Simulation summary

BaIn$_2$Cl$_6$ (No. 148); GGA-PBEsol; theoretical minimum direct energy gap: 3.27 eV
Na2Ca(CO3)2 (P1); r²SCAN; theoretical minimum direct energy gap: 5.08 eV
Pb$_3$Sb$_2$Te$_6$ (No. 166); HSE; theoretical minimum direct energy gap: 0.71 eV
NaVWO$_6$ (No. 146); HSE; theoretical minimum direct energy gap: 3.48 eV
TiGe2TeF6 (P1), no spin; r2SCAN+D4; theoretical minimum direct energy gap: 0.81 eV
MgGeO$_3$ (No. 167); HSE; theoretical minimum direct energy gap: 4.83 eV; volumetric mass density: 5.13 g/cm³; energy above the lowest-energy combination of other phases: 158 meV atom⁻¹; vs expt.: MgGeO3 (Pbca): optical gap 5.68 eV (polycrystal, 295 K, diffuse reflectance); MgGeO3 (ilmenite, R-3): density 4.97 g/cm³
NaLaZr2O6 (Pmc21); HSE; theoretical minimum direct energy gap: 5.84 eV
YZnAsO (No. 166); HSE; theoretical minimum direct energy gap: 1.55 eV; vs expt.: YZnAsO (P4/nmm): band gap 1.9 eV (optical)